{"formula": "tetragonal ordered K0.5Li0.5Si", "sg": "I41/acd, No. 142", "xc": "DFT-HSE06", "computed direct band gap [eV]": 2.08}
{"formula": "tetragonal InMn2AgSe4", "sg": "I-4, No. 82", "xc": "DFT-HSE06", "computed direct band gap [eV]": 1.86}
{"formula": "rhombohedral trifluoramine", "sg": "R3m, No. 160", "xc": "DFT-HSE06", "computed direct band gap [eV]": 9.27}
{"formula": "cubic strontium titanium oxide", "xc": "DFT-r2SCAN", "computed direct band gap [eV]": 2.63, "experimental value": "smallest direct gap 3.77 eV (cubic perovskite, single crystal, 300 K, spectroscopic ellipsometry)"}
{"formula": "monoclinic ScCaB3O7", "sg": "P21, No. 4", "xc": "DFT-r2SCAN", "computed direct band gap [eV]": 5.11}
{"formula": "Ba2InUS6", "sg": "P21/c", "xc": "DFT-HSE06", "computed direct band gap [eV]": 2.23}
{"formula": "spinel nickel orthogermanate", "xc": "DFT-HSE06", "computed direct band gap [eV]": 3.88, "bandgap calculated with spin–orbit coupling (SOC) [eV]": 3.87}
{"formula": "tetragonal VNbO4", "sg": "I41md, No. 109", "xc": "DFT-HSE06", "computed direct band gap [eV]": 2.37}
{"formula": "orthorhombic ordered W0.5Mo0.5Se2", "sg": "Pmma, No. 51", "xc": "DFT-HSE06", "computed direct band gap [eV]": 1.60, "experimental value": "W0.5Mo0.5Se2 (alloy, P63/mmc): smallest direct gap 1.56 eV (optical absorption at room temperature)"}
{"formula": "trigonal Ti3La4O12", "sg": "P31c, No. 159", "xc": "r2SCANh", "computed direct band gap [eV]": 4.32, "bandgap calculated with spin–orbit coupling (SOC) [eV]": 4.31, "crystallographic density D_x [g/cm^3]": 6.21, "formation energy ΔE_cp relative to the most competing phases [meV atom⁻¹]": 37, "experimental value": "Ti3La4O12 (R-3): band gap 3.95 eV (powder, diffuse reflectance onset), optical gap 3.9 eV (at an unstated temperature, from a diffuse-reflectance Tauc plot, on a powder)"}
{"formula": "Ba3Ga3N5", "sg": "C2/c", "xc": "DFT-HSE06", "computed direct band gap [eV]": 2.63, "bandgap calculated with spin–orbit coupling (SOC) [eV]": 2.59, "crystallographic density D_x [g/cm^3]": 6.02, "formation energy ΔE_cp relative to the most competing phases [meV atom⁻¹]": 8, "experimental value": "density 6.004 g/cm³ (monoclinic, calculated from X-ray cell)"}
{"formula": "rhombohedral aluminium monotelluride", "sg": "R3m, No. 160", "xc": "DFT-HSE06", "computed direct band gap [eV]": 2.42, "bandgap calculated with spin–orbit coupling (SOC) [eV]": 1.37}